Task: estimate the DFT-r2SCAN result for Ti₄WCo in No. 65.
Answer: density 7.851 g/cm3, average nearest-neighbour interatomic distance 2.635 Å, a-axis length 4.364 Å, lattice parameter b 9.582 Å, c 4.393 Å and average nearest-neighbor distance at the 8-coordinate W site 2.641 Å

Task: estimate the r2SCAN+rVV10 result for GaBN2 in Aem2.
Answer: density 4.232 g/cm3, average nearest-neighbour interatomic distance 1.552 Å, a-axis length 5.811 Å, lattice parameter b 6.116 Å, c 4.792 Å and average nearest-neighbor distance at the 3-coordinate Ga site 1.838 Å

Q: What does DFT-r2SCAN give for Sc₂Au₂Cd₃ in No. 12?
A: The density is 9.444 g/cm3, the average nearest-neighbour interatomic distance is 2.799 Å, the a-axis length is 8.338 Å, the lattice parameter b is 4.809 Å, the c is 7.714 Å and the conventional unit cell angle β is 111.0 °.

Task: estimate the DFT-r2SCAN result for In₃S₄ in No. 227 (uniaxially strained by -0.5% along [001]).
Answer: density 4.654 g/cm3, average nearest-neighbour interatomic distance 2.586 Å, d_min(In–first shell) 2.553 Å, longest In–neighbour distance in the first coordination sphere 2.676 Å and mean strain normal to the load axis 0.209 %

Task: estimate the DFT-HSE06 result for MgPb2ZnTe4 in Pmm2.
Answer: density 5.415 g/cm3, average nearest-neighbour interatomic distance 2.832 Å, a-axis length 4.660 Å, lattice parameter b 9.358 Å, c 7.133 Å and average nearest-neighbor distance at the 4-coordinate Pb site 3.136 Å

Q: What does DFT-r2SCAN give for Hf₂Ge₂TiO₁₀ in No. 160?
A: The density is 8.081 g/cm3, the average nearest-neighbour interatomic distance is 2.055 Å, the a-axis length is 3.457 Å, the c is 42.30 Å and the average nearest-neighbor distance at the 8-coordinate Ge site is 2.079 Å.

Task: estimate the DFT-r2SCAN result for A15 Ta₃Au in No. 223 (uniaxially strained by -2.4% along [110]).
Answer: density 17.42 g/cm3, average nearest-neighbour interatomic distance 2.674 Å, d_min(Ta–first shell) 2.597 Å, longest Ta–neighbour distance in the first coordination sphere 3.253 Å and mean strain normal to the load axis 0.929 %

Experiment gives MnZn13 (C2/m) a = 13.483, b = 7.663, c = 5.134 Å (on the paper's own axes).
Q: What does DFT-PBEsol give for MnZn₁₃ in No. 12?
A: The density is 7.694 g/cm3, the average nearest-neighbour interatomic distance is 2.528 Å, the a-axis length is 10.51 Å, the lattice parameter b is 7.520 Å, the c is 5.034 Å and the conventional unit cell angle β is 101.0 °.

Task: estimate the DFT-PBEsol result for Rh₂CoSi in No. 139.
Answer: density 9.882 g/cm3, average nearest-neighbour interatomic distance 2.542 Å, a-axis length 3.846 Å, c 6.652 Å and average nearest-neighbor distance at the 12-coordinate Si site 2.602 Å

Task: estimate the DFT-PBEsol result for Co₃Ru in No. 187.
Answer: density 10.31 g/cm3, average nearest-neighbour interatomic distance 2.447 Å, a-axis length 2.551 Å, c 7.941 Å and average nearest-neighbor distance at the 12-coordinate Ru site 2.537 Å

Task: estimate the DFT-r2SCAN result for Ti2Mo2C3N in R-3m.
Answer: density 6.960 g/cm3, average nearest-neighbour interatomic distance 2.140 Å, a-axis length 3.047 Å, c 30.07 Å and average nearest-neighbor distance at the 6-coordinate Mo site 2.177 Å

Q: What does DFT-PBEsol give for Pb2MgSTeSe in Cm?
A: The density is 7.030 g/cm3, the average nearest-neighbour interatomic distance is 2.847 Å, the a-axis length is 21.87 Å, the lattice parameter b is 4.142 Å, the c is 7.481 Å and the conventional unit cell angle β is 109.2 °.